Computed values

1. HgSnSe (P3m1), (11-20) surface, 8.3 Å film: DFT-r2SCAN electron affinity χ 3.68 eV
2. CdInSbS (R3m), (112̄0) surface, 8.8 Å thick film: HSEsol electron affinity χ 3.76 eV
3. BaAgInP₂ (C2/m), (110) surface, 8.1 Å thick film: BLYP electron affinity χ 2.21 eV
4. Ge₃Si₂C (P3m1), (112̄0) surface, 3.7 Å thick film: DFT-r2SCAN electron affinity χ 4.33 eV
5. Cd₄FeOSe₄ (I4̄), (100) surface, 4.5 Å thick film: DFT-HSE06 electron affinity χ 4.96 eV
6. BaHfS3 (R-3c), (10-10) surface, 8.1 Å film: DFT-PBEsol electron affinity χ 4.28 eV
7. KHSe3 (P-1), (100) surface, 12.6 Å film: DFT (LDA) electron affinity χ 3.99 eV
8. CoSb₂O₃Br₂, isolated sheet: DFT-r2SCAN (remark: not the ground state) electron affinity χ 3.95 eV
9. MgGeN₂ (I4̄2d), (110) surface, 10.0 Å thick film: rMS-RPBEl electron affinity χ 2.99 eV
10. Li2NiO2 (P-3m1), (0001) surface, 14.8 Å film: DFT-HSE06 electron affinity χ 0.80 eV
11. HgPF6Br (P1), sheet, 1 layer: HSE12+SOC (remark: doubtful) electron affinity χ 7.09 eV
12. SnSe (P21/m), sheet, 4 layers: DFT-r2SCAN (remark: doubtful: the cells may differ in a second way, such as a distortion that only some of them made, so their differences needn't come from the stated change) electron affinity χ 3.54 eV [measured: SnSe (orthorhombic (GeS-type, Pnma)): electron affinity 4.03 eV ((100) face, photoemission plus optical absorption)]
13. KBS₂ (R3̄c), (112̄0) surface, 7.8 Å thick film: DFT-HSE06 electron affinity χ 0.83 eV
14. Ga₃Al₂N₂As₃ (R3m), (112̄0) surface, 5.5 Å thick film: DFT-r2SCAN electron affinity χ 4.37 eV
15. In2TeS (R3m), sheet, 1 layer: r²SCAN+SOC (remark: doubtful) electron affinity χ 4.58 eV
16. Cs2RuO2Cl4 (I4/mmm), (100) surface, 14.5 Å film: DFT-PBEsol electron affinity χ 5.12 eV
17. W3MoS4Te4, I substituting for S (site 2 of 2) in a sheet, 1 in 12: HISS (remark: doubtful) electron affinity χ 4.10 eV
18. BaAg₂SiSe₂Te₂ (C2), (100) surface, 14.7 Å thick film: vdW-DF-cx (remark: doubtful: the cells may differ in a second way, such as a distortion that only some of them made, so their differences needn't come from the stated change) electron affinity χ 3.72 eV
19. CuAlSe₂ (P4₂/m), (101) surface, 4.2 Å thick film: r²SCAN+D3(BJ) electron affinity χ 3.55 eV
20. Mn2SnS6 (C2/m), sheet, 2 layers: rVV10 electron affinity χ 6.01 eV
21. CaZnAs (C2/m), (010) surface, 12.6 Å thick film: HISS electron affinity χ 2.55 eV
22. ScAgTe₂ (P4̄2₁m), (001) surface, 4.6 Å thick film: DFT-PBEsol electron affinity χ 4.01 eV
23. TlSbTeO₆ (P312), (112̄0) surface, 7.9 Å thick film: DFT-r2SCAN electron affinity χ 4.75 eV
24. Cs₂Al₂P₂S (C2/m), (010) surface, 9.9 Å thick film: r²SCAN+SOC electron affinity χ 1.75 eV
25. MoSi2O6 (C2/c), (001) surface, 4.9 Å film: DFT-PBEsol electron affinity χ 4.40 eV
26. CsVCl₆ (C2/m), (010) surface, 13.8 Å thick film: DFT-r2SCAN electron affinity χ 6.37 eV
27. alpha-Sn (Fd-3m), (311) surface, 5.9 Å film, hydrogen-capped: SCAN+rVV10 electron affinity χ 3.76 eV
28. Rb₂SrSnTe₄ (I4̄2m), (001) surface, 11.9 Å thick film: DFT-PBEsol electron affinity χ 4.19 eV
29. Sc₂S₂Se (Immm), (100) surface, 11.1 Å thick film: GAM electron affinity χ 3.87 eV
30. ordered HgS₀.₄Te₀.₆ (I4̄m2), (100) surface, 6.7 Å thick film: DFT (LDA) (remark: doubtful: the cell's symmetry or starting geometry may have kept it from a lower structure) electron affinity χ 4.97 eV
31. Ca₂BiF (P2₁/c), (001) surface, 10.3 Å thick film: DFT-r2SCAN electron affinity χ 2.31 eV
32. SrAg₂Te₂ (C2/c), (001) surface, 6.8 Å thick film: DFT-r2SCAN electron affinity χ 3.49 eV